Simulation summary

1. BaSrS2O8 [R-3]: PBEsol mh* (harmonic average over directions) 2.287 m₀, G_VRH 22.12 GPa, Young's modulus (Voigt–Reuss–Hill average) 57.55 GPa, elastic tensor component C11 81.25 GPa, elastic tensor component C12 39.41 GPa
2. NbNi [P21/m]: HSE06 cell volume per atom 14.0 Å3/atom
3. MnAu4 [I4/m]: HISS cell volume per atom 17.3 Å3/atom
4. CaYIrRh3 [R3m], +1.2% shear strain between [0001] and [1-100]: CHGNet 0.3.0 (machine-learned potential) minimum optical phonon frequency ω_min at the Γ point (imaginary modes negative) 61.91 1/cm
5. TiAlC2 [P4/mmm]: SevenNet-0 (machine-learned potential) minimum optical phonon frequency ω_min at the Γ point (imaginary modes negative) 221.4 1/cm
6. ScMnAu4 [P4/mmm]: PBEsol cell volume per atom 17.0 Å3/atom
7. chalcopyrite BeSiN2, at 2.5 GPa: PBEsol cell volume per atom 8.3 Å3/atom [expt.: BeSiN2 (Pna21) at ambient pressure: volume 8.36 Å³/atom (diffraction)]
8. Ba2Sr2As2O [I4/mmm]: PBEsol cell volume per atom 28.8 Å3/atom
9. VO2 [P63/mmc]: r2SCAN+D3(BJ) crystallographic density Dx 4.470 g cm⁻³, average nearest-neighbour interatomic distance 1.932 Å, lattice constant a 2.719 Å, unit-cell edge length c 9.626 Å, ⟨d⟩ from the O site to its 3 NNs 1.932 Å [expt.: VO2 (P21/c): density 4.65 g/cm³ (specific gravity)]
10. AgIn3As2Se2 [P-4m2]: LDA elastic tensor component C44 26.37 GPa, Poisson's ratio (Hill) 0.348, polycrystalline longitudinal sound velocity 3.871 km s⁻¹, polycrystalline shear wave velocity 1.869 km s⁻¹, elastic Debye temperature θD 209.0 K
11. WCu5 [R32], on the lattice of WPt5: r2SCAN average nearest-neighbour interatomic distance 2.755 Å, ⟨d⟩ from the Cu site to its 12 NNs 2.784 Å
12. CdZnSc4O8 [F-43m]: r2SCAN calculated direct band gap 3.676 eV
13. Ti2Ru [Cmcm]: HSE06 calculated band gap 0.00 eV
14. L12 MnPt3 [Pm-3m], -0.8% biaxial strain in the (110) plane: r2SCAN+rVV10 magnetic moment per atom 1.15 μ_B/atom [expt.: unstrained MnPt3 (Cu3Au type, Pm-3m): saturation moment per atom 1.03 μB (77 K)]
15. NbMo2Si6 [C222], +2% biaxial strain in the (001) plane: sX-LDA DOS near EF (about ±0.2 eV) 0.247 states/eV per atom
16. Au2ZnSnSe3S [Cm]: GW (G₀W₀@HSE06) calculated direct band gap 0.701 eV
17. orthorhombic BaSi2, -1% uniaxial strain along [010]: CAM-B3LYP calculated direct band gap 4.279 eV [expt.: BaSi2 (Pnma): smallest direct gap 1.39 eV (film, 500 nm, 295 K, direct absorption edge from photocurrent spectrum)]
18. CaBi2ZrO6 [R-3]: PBEsol E_f -2.26 eV/atom
19. SrZnO2 [R-3m]: HSE06 calculated direct band gap 4.500 eV [expt.: SrZnO2 (Pnma): band gap 3.95 eV (nanostructure, optical absorption edge)]
20. In2Au3As5 [R3m]: HISS cell volume per atom 25.4 Å3/atom
21. YRu2SiP [I4mm]: TM cell volume per atom 15.8 Å3/atom
22. B2 FeAl: HSE06 DOS near EF (about ±0.2 eV) 0.300 states/eV per atom, spin polarisation near the Fermi level -46.22 %, max. atomic spin moment ms 2.767 Bohr magnetons [expt.: ordered moment 0 μB (for Fe)]
23. GeO2 [C2221]: N12-SX calculated direct band gap 5.617 eV [expt.: GeO2 (rutile, P42/mnm): band gap 4.6 eV]
24. ordered Ta0.5Nb1.5Au3 [Amm2]: PBEsol bulk modulus B0 195 GPa
25. AuSbSe2 [R-3m]: PET-OMat-S (machine-learned potential) bulk modulus B0 38 GPa
26. VB2 [R-3m]: LDA+SOC DOS near EF (about ±0.2 eV) 0.199 states/eV per atom
27. TiGeO4 [Cmmm], at 10 GPa: TPSSh calculated direct band gap 2.359 eV
28. Au2AgSn3In2 [C222], on the lattice of Au2Ni3AgIn2: r2SCAN (remark: without LO-TO splitting) highest optical phonon frequency at Γ 289 1/cm
29. In3AlP3As [Cm]: PET-OMat-S (machine-learned potential) E_f -0.32 eV/atom
30. W2Re [Cmmm]: PBEsol minimum optical phonon frequency ω_min at the Γ point (imaginary modes negative) 92.15 1/cm
31. MgCN2 [R-3m], +2.25% shear strain between [11-20] and [1-100]: r2SCAN strain energy Es 0.943 meV per atom, shear stress τ 1.236 GPa
32. Ti2Cu4Ni2B [I4/mmm]: r2SCAN crystallographic density Dx 7.424 g cm⁻³, average nearest-neighbour interatomic distance 2.114 Å, lattice constant a 5.224 Å, unit-cell edge length c 7.837 Å, mean first-shell distance at the Cu site 1.990 Å